At the r2SCAN+D3(BJ) level, C4 Ca1 S4 (I41/amd) shows a lowest zone-center optical phonon frequency (negative if imaginary) of -54.78 1/cm, a ⟨ε∞⟩ of 5.218 and an isotropically averaged refractive index n(λ → ∞) of 2.284.
At the PBEsol level, K2NiF4-type Ba2ZrO4 (under biaxial strain of -4.5% in the (001) plane) (remark: without LO-TO splitting) shows a highest Γ-point phonon frequency of 685 1/cm.
At the MS1 level, ScSnIO6 (P312) shows an E_f of -1.50 eV/atom.
At the HSE06 level, hexagonal MoP (under biaxial strain of -2% in the (11-20) plane) (remark: without LO-TO splitting) shows a highest Γ-point phonon frequency of 443 1/cm. When unstrained MoP (P-6m2) is measured, the highest zone-centre phonon is 409 cm⁻¹ (single crystal, Raman at room temperature).
At the DD-r2SCANH level, F6 Li1 Na1 Ti1 (P312) shows a calculated energy band gap of 10.43 eV.
At the LDA level, ordered Mg0.75Zn0.25O (Pm-3m) (at p = 5 GPa) shows a mean atomic volume of 8.9 Å³ per atom.
According to PET-MAD-S 1.6 (machine-learned potential), Cs1 Ir1 Se2 (P63/mmc) (remark: without LO-TO splitting) has a highest Γ-point phonon frequency of 207 1/cm.
At the HSE06 level, Ga2Al3As5 (I-4m2) shows a calculated minimum direct band gap of 2.084 eV.